Computed values

[DFT (PBE)] B20 iron monosilicide, under uniaxial strain of -1% in the [001] direction (remark: doubtful: the gap is so narrow that the bands may be crossed or inverted): calculated band-gap energy = 0.1 eV [observed: unstrained FeSi (B20, P213): band gap = 0.05 eV (at low temperature, approximate)]
[PBEsol0] tetragonal PZT 50/50 (Pb2ZrTiO6) [I4mm], (001) in-plane biaxial strain of +0.75%: calculated band-gap energy = 4.0 eV
[DFT (PBE)] cubic Ba2BiO6Ta [Fm-3m]: calculated band-gap energy = 2.8 eV [observed: Ba2BiO6Ta (R-3): band gap = 3.2 eV (film, 40 nm, optical absorption)]
[DFT (PBE)] ScFeGe [P-62m], +1.6% uniaxial strain along [0001], other dimensions held: calculated band-gap energy = 0.0 eV